Calculated properties

compound, symmetry, system, expt., functional, remark, volume [Å³ per atom]
RbLiMgF4, "P4/mmm, tetragonal", -, -, DFT (LDA), -, 13.9
Fe2GaAs, P21, +2% biaxial strain in the (001) plane, -, MACE-MPA-0 (machine-learned potential), -, 13.2
TaSbO5, Pm, -, -, SevenNet-l3i5 (machine-learned potential), doubtful, 14.1
GaB5N6, "P-62m, hexagonal", -, -, r2SCAN+D3(BJ), -, 9.6
ZrWS4, P2/m, at 1 GPa, -, rev-vdW-DF2, -, 19.0
B1 NbC, -, -, volume 11.16 Å³/atom (diffraction), DFT-PBE, -, 11.4
LaScAl2O6, "R32, rhombohedral", -, -, optB88-vdW, -, 10.6
W2N, "P42/mnm, tetragonal", -, -, MACE-MPA-0 (machine-learned potential), -, 12.6
Ti4Nb2CN, "P-3m1, trigonal", -, -, DFT (LDA), -, 13.4
InP, -, -, volume 25.03 Å³/atom (diffraction), Vashishta (force field), -, 25.3
LuTaO4, "P-4m2, tetragonal", pressure: 5 GPa, LuTaO4 (P2/c) at ambient pressure: volume 11.92 Å³/atom (diffraction), DFT-PBEsol, -, 10.8
ZrMoSi, "P-62m, hexagonal", pressure: 3 GPa, -, DFT-PBEsol, -, 16.2
BaCuTeF, P4/nmm, -, -, DFT (LDA), -, 21.2
W3MoO12, "Pmm2, orthorhombic", "ε_[010] = +3%, uniaxial", -, DFT-PBEsol, -, 14.0
WPtSe4, "P2/m, monoclinic", pressure: 0.5 GPa, -, optB88-vdW, -, 22.5
Ga6NP3Sb2, "P3m1, trigonal", -, -, DFT-r2SCAN, -, 21.4
V2O2Se, "I41md, tetragonal", pressure: 1.5 GPa, -, DFT-PBEsol, -, 13.9
Zn3Pt3Si2, Pmmm, -, -, DFT (LDA), -, 13.5
Sn5Ge4Si, Cm, +1% uniaxial strain along [010], -, PET-OMat-S (machine-learned potential), -, 29.5
PbZrO2Se, "P4/mmm, tetragonal", pressure: 7.5 GPa, -, PET-OMat-S (machine-learned potential), -, 18.0
Nb7MoN8, "Pmm2, orthorhombic", -, -, MACE-MPA-0 (machine-learned potential), -, 10.9
CdHgBe3Se5, "Imm2, orthorhombic", "ε_[100] = -1.2%, uniaxial", -, MACE-MPA-0+D3(BJ) (machine-learned potential), -, 20.9
Pb2SnSe3, P-3m1, at 1 GPa, -, DFT-PBE, -, 28.7
InGa2AlP4, Pm, -, -, DFT-PBE, -, 22.2